Calculated properties

SevenNet-0 (machine-learned potential) gives LaTiAl2O6 [P4/mmm] an atomic volume of 10.2 Å³ per atom.
LDA gives TaCu [Pm-3m] an atomic volume of 14.3 Å³ per atom.
HISS predicts that Mo2C [Pbcn] has an atomic volume of 12.0 Å³ per atom.
PBEsol gives Pb5CdSe3Te3 [P3m1] (-1.5% biaxial strain in the (11-20) plane) an atomic volume of 29.1 Å³ per atom.
r²SCAN+SOC gives Zr3Pt2NiGe3 [P3m1] ((11-20) in-plane biaxial strain of +1%) an atomic volume of 18.9 Å³ per atom.
LDA predicts that Ca2PdAu3In2 [P3m1] (at 1 GPa) has an atomic volume of 20.4 Å³ per atom.
rev-vdW-DF2 gives vanadium disulfide (VS2) [P6_3/mmc] an atomic volume of 16.5 Å³ per atom.
MACE-MPA-0 (machine-learned potential) predicts that CuCdZn5O7 [R3m] has an atomic volume of 12.9 Å³ per atom.
EAM (force field) predicts that Ta3W3Ti2 [Immm] (at 4 GPa) has an atomic volume of 16.7 Å³ per atom.
MACE-MPA-0 (machine-learned potential) gives HfVO4 [I41md] (+1% uniaxial strain along [100]) an atomic volume of 11.7 Å³ per atom.
HSE06 predicts that NiAg5In4 [C2/m] ((001) in-plane biaxial strain of +2.4%) has an atomic volume of 21.4 Å³ per atom.
PBEsol predicts that Nb4CoPtAl6 [P-3m1] (-0.8% biaxial strain in the (0001) plane) has an atomic volume of 14.8 Å³ per atom.
PBEsol gives NbPtSi [Imma] an atomic volume of 14.8 Å³ per atom. Experiment gives NbPtSi (Pnma) a volume of 15.00 Å³/atom (diffraction).
SevenNet-0 (machine-learned potential) gives FeGa [Pm-3m] an atomic volume of 12.3 Å³ per atom. As measured, FeGa (R-3m) has a volume of 13.33 Å³/atom (diffraction).
PET-OMat-S (machine-learned potential) gives SnGe11 [C222] ((010) in-plane biaxial strain of -1.5%) an atomic volume of 24.5 Å³ per atom.
r²SCAN+rVV10 gives NiPtBi3 [P21/m] an atomic volume of 23.0 Å³ per atom.